DFT results

## tetragonal palladium sulfide
DFT-r2SCAN results
incompressibility: 124 GPa

## Ni3RhZn4 (Pmmm)
DFT-r2SCAN results
λ_ep⟨(ħω)²⟩ in r²SCAN, including any correction for spin–orbit coupling: 36 meV²
ω_log: 15.1 meV

## LiSr4In3 (R-3m, no. 166)
r²SCAN+rVV10, from the Fermi surface results
mean free-carrier plasma frequency ω_pl: 3.28 eV

## RbCuO2 (Cmcm, no. 63), element: O, hole: whole
r²SCAN, with a whole hole results
first inflection point of the O K-edge with a full core hole: 528.6 eV
position of the first O K-edge XANES peak (full core hole): 529.1 eV
X-ray absorption cross section at the first maximum of the oxygen K edge in the full-core-hole approximation: 1.112 Mb
energy of the strongest O K-edge peak (full core hole): 529.1 eV

## 9R-barium manganite
DFT-r2SCAN results
mass density: 6.19 g/cc
energy relative to the most stable decomposition products: -28 meV per atom
energy of cohesion: 5.38 eV atom⁻¹
experiment: BaMnO3 (β, hexagonal, P63/mmc): density 6.11 g/cm³ (X-ray density)

## LuFe6Sn6 (P6/mmm, no. 191)
DFT-r2SCAN results
G-modulus: 65 GPa
Young's modulus: 161 GPa

## (0 1 0)-oriented Zr3GaN surface (Cmcm, no. 63)
DFT-r2SCAN results
surface formation energy: 2.18 J/m2

## Fe20Al3B6 (Fm-3m)
DFT-r2SCAN results
mass density: 6.84 g/cc
energy relative to the most stable decomposition products: 32 meV per atom
energy of cohesion: 5.06 eV atom⁻¹
DOS(E_F): 0.49 per eV per atom

## V2Mn3Ga (P-3m1), (10-12) surface
DFT-r2SCAN results
work function φ: 4.53 eV

## Pt3Si (Pnma, no. 62)
DFT-r2SCAN results
intrinsic resistivity at 300 K: 36.4 uOhm cm

## SrNd2O4 (Fd-3m, no. 227)
DFT-r2SCAN results
G-modulus: 37 GPa
Young's modulus: 100 GPa

## Cu3AsTe4 (I-42m)
r²SCAN+rVV10 results
cell volume per atom: 26.1 Å³/atom

## Si2BP (I-42d, no. 122)
r²SCAN+rVV10 results
incompressibility: 127 GPa

## Ca3Rh4Ge4 (I-43m, no. 217)
DFT-r2SCAN results
cell volume per atom: 19.7 Å³/atom

## MoTc (Pm-3m, no. 221)
DFT-r2SCAN results
mass density: 10.73 g/cc
energy relative to the most stable decomposition products: 71 meV per atom
energy of cohesion: 5.88 eV atom⁻¹
DOS(E_F): 1.12 per eV per atom

## LiNiNbO4 (P4_322, no. 95)
r²SCAN+U results
r2SCAN+U BTE phonon MFP at 50% thermal conductivity accumulation at 300 K: 39.2 nm
four-phonon contribution to the total scattering rate of heat-carrying phonons at 300 K (BTE, r2SCAN+U): 5.0 %

## Sr6BiAl(BO3)6 (R-3)
DFT-r2SCAN results
incompressibility: 89 GPa

## Li2Zr12O25 (P1, no. 1)
DFT-HSE06 results
magnetization M: 0.00 μ_B/atom

## LaPtGa3 (I4mm)
the Boltzmann equation for a metal (r²SCAN, scaled by Ziman's formula, with PBEsol's spin-orbit correction) results
r2SCAN Ziman electron-phonon resistivity at 77 K, SOC-corrected where applicable: 5.43 uOhm cm

## SrSn3S4 (R-3m, no. 166)
DFT-r2SCAN results
G-modulus: 32 GPa
Young's modulus: 80 GPa

## half-Heusler MgPdSb (F-43m, no. 216)
the Boltzmann equation for a metal (on r²SCAN's electron-phonon coupling, with PBEsol's spin-orbit correction) results
electron MFP at 300 K: 11.2 nm
r2SCAN electron-phonon resistivity at 300 K, SOC-corrected where applicable: 11.23 uOhm cm
electrical resistivity of a square nanowire 8 nm wide at 300 K (r2SCAN, with any SOC correction): 23.6 uOhm cm
Drude momentum relaxation time of electrons at 300 K in r2SCAN, with any spin-orbit coupling correction included: 11.9 fs
resistivity anisotropy ρ_max/ρ_min (r2SCAN, with any spin-orbit correction): 1.00
minimum over directions of the phonon-limited resistivity ρ at 300 K (r2SCAN, with SOC correction if any): 11.23 uOhm cm

## LaPtAl4 (Pmma, no. 51)
DFT-r2SCAN results
mass density: 6.30 g/cc
energy relative to the most stable decomposition products: 128 meV per atom
energy of cohesion: 4.69 eV atom⁻¹
DOS(E_F): 0.43 per eV per atom

## Ti2CN (R-3m, no. 166)
DFT-r2SCAN results
median-to-maximum ratio of the plasma frequencies along the three principal axes: 1
solar absorption efficiency of a flat surface: 47 %
daylight transmittance at a film thickness of 10 nm: 51 %
plasmonic FOM (−Re ε/Im ε) at 800 nm: 0.581
spectral reflectance at 800 nm: 49 %
polarization-dependent reflectance difference (800 nm): 6 points

## P2Te2O9 (Cc, no. 9)
r²SCAN with the gap of HSE06, with independent particles results
film extinction coefficient at 365 nm: 0.00
film RI at 365 nm: 2.02

## θ-Al2O3 (C2/m)
DFT-HSE06 results
magnetization M: 0.00 μ_B/atom

## CaCu2Au4 (I4/mmm, no. 139)
DFT-r2SCAN results
G-modulus: 23 GPa
Young's modulus: 65 GPa

## Sc4TaRu5 (P4/mmm), (215) surface
DFT-r2SCAN results
work function φ: 3.68 eV

## Ga2BiAs (I-42d, no. 122)
Boltzmann equation in r²SCAN+rVV10 results
coherence fraction κ_C/(κ_P + κ_C) at 300 K from r2SCAN BTE calculations: 0.96 %
mean phonon Γ/ω at 300 K (r2SCAN BTE): 0.92 %

## Zr2SnO6 (P-31m)
HSE06 with independent particles, at long wavelengths results
Δn(ω→0) (IPA on HSE06 bands): 0.128
HSE06 independent-particle refractive index in the long-wavelength limit: 2.02

## BaY2CoO5 (Immm, no. 71)
r²SCAN+U results
cell volume per atom: 13.8 Å³/atom
experiment: BaY2CoO5 (Pnma): volume 13.78 Å³/atom (diffraction)

## (10-11)-oriented Mo3N2 surface (R-3m, no. 166)
DFT-r2SCAN results
work function φ: 4.50 eV

## HfNiAl (P-62m, no. 189)
DFT-r2SCAN results
mass density: 9.48 g/cc
energy relative to the most stable decomposition products: -66 meV per atom
energy of cohesion: 5.54 eV atom⁻¹
DOS(E_F): 0.33 per eV per atom